| formula | symmetry | system | theory | remark | result | observed |
|---|---|---|---|---|---|---|
| Cd3Mn2O5 | C2/m, #12 | start: HSE06 | spin-polarised G0W0 from HSE06 (with PBE+U's spin-orbit coupling added) | - | QP band gap Eg (G0W0/HSE06, with SOC) 1.45 eV; conduction band edge spin splitting (HSE06+G0W0 with SOC) 0.00 eV; HSE06+G0W0+SOC energy of the lowest empty d level relative to the conduction band minimum 4.65 eV | - |
| EuRbS2 | R-3m, #166 | - | PBE | - | average volume per atom 29 A^3/atom | volume 28.12 Å³/atom (293 K, diffraction) |
| CoPt | I41/amd | - | PBE | - | theoretical density 15.58 g/cc; formation energy with respect to competing phases 29 meV per atom; cohesive energy 5.34 eV/atom; D(EF) 1.21 per eV per atom | CoPt (P4/mmm): density 15.5 g/cm³ (equiatomic permanent-magnet alloy) |
| Sr2FeRuO6 | C2/m | - | r²SCAN | - | theoretical density 5.91 g/cc; formation energy with respect to competing phases -53 meV per atom | - |
| BrP6Tl | Pc, #7 | - | LDA | - | net magnetic moment μ 0.0 μ_B/atom | - |
| LiNi2O6Os | Pmn2_1, #31 | - | r²SCAN | - | enthalpy of formation -1.3 eV/atom | - |
| CaMn4O8 | P-1, #2 | - | r²SCAN+U+rVV10 | - | enthalpy of formation -2.1 eV/atom | - |
| K6PdPt2 | Immm, #71 | without spin polarization | PBE | - | calculated band gap 0.9 eV | - |
| monoclinic FeNbO4 | P2/c, #13 | - | r²SCAN+rVV10 | - | average volume per atom 11 A^3/atom | volume 10.82 Å³/atom (diffraction) |
| Al3Be2Ni4 | I4/mmm, #139 | - | PBE | - | average volume per atom 11 A^3/atom | - |
| AcGdNa2Te4 | Cccm, #66 | - | r²SCAN+rVV10 | - | largest site-resolved magnetic moment 7.03 μB; saturation magnetisation μ_0M_s 0.00 T; energy gain of the FM state over the most stable alternative spin configuration -5 meV per magnetic atom | - |
| Eu3Lu4O9 | C2/m, #12 | - | r²SCAN | the magnetic order is undecided | largest site-resolved magnetic moment 6.65 μB; saturation magnetisation μ_0M_s 0.00 T; absolute DOS spin polarization at EF 0.0 %; energy gain of the FM state over the most stable alternative spin configuration -2 meV per magnetic atom | - |